Simulation summary

AM05 predicts that half-Heusler TiCoSb (F-43m) has a volume of 16.4 Å³/atom. PET-OMAD-S (machine-learned potential) gives K2BrF (P4/mmm) a volume of 28.8 Å³/atom. PBEsol predicts that MgAu (P4/nmm) has a volume of 18.0 Å³/atom. Experiment gives MgAu (Pm-3m) a volume of 17.48 Å³/atom (diffraction). r2SCAN predicts that AlB2-type ScB2 (P6/mmm) (at 15 GPa) has a volume of 9.4 Å³/atom. In experiments on ScB2 (P6/mmm) at ambient pressure, the volume is 10.08 Å³/atom (diffraction). PBEsol+D3(BJ) predicts that Na2Zn (I4/mcm) has a volume of 23.6 Å³/atom. PET-OMAD-S (machine-learned potential) predicts that CaIrSi3 (I4mm) has a volume of 17.1 Å³/atom. PBEsol predicts that niccolite (NiAs) (+2% (0001) biaxial strain) has a volume of 14.2 Å³/atom. When unstrained NiAs (P63/mmc) is measured, the volume is 14.07 Å³/atom (diffraction). PBEsol gives Nowotny–Juza LiZnAs a volume of 17.0 Å³/atom. PBEsol gives half-Heusler HfNiSn a volume of 18.3 Å³/atom. Experimentally, it has a volume of 18.76 Å³/atom (diffraction). r2SCAN gives ZrSiC2 (P3m1) (-1.2% axial strain in the [11-20] direction) a volume of 13.3 Å³/atom. r2SCAN predicts that TiMoC (I4_1md) has a volume of 12.9 Å³/atom. SCAN gives rock-salt RbCl (Fm-3m) a volume of 35.6 Å³/atom. When RbCl (Fm-3m) is measured, the volume is 35.63 Å³/atom (diffraction). PBEsol gives B2NAs (P-4m2) (+2% (100) biaxial strain) a volume of 9.8 Å³/atom. MACE-MPA-0 (machine-learned potential) gives cubic Mg2Sn a volume of 25.9 Å³/atom. In experiments on Mg2Sn (Fm-3m), the volume is 25.80 Å³/atom (diffraction). r2SCAN predicts that TiRuAl2 (F-43m) has a volume of 14.3 Å³/atom. PET-MAD-S 1.6 (machine-learned potential) gives antifluorite Li2Te (Fm-3m) a volume of 22.8 Å³/atom. Measurements on it find a volume of 22.93 Å³/atom (diffraction).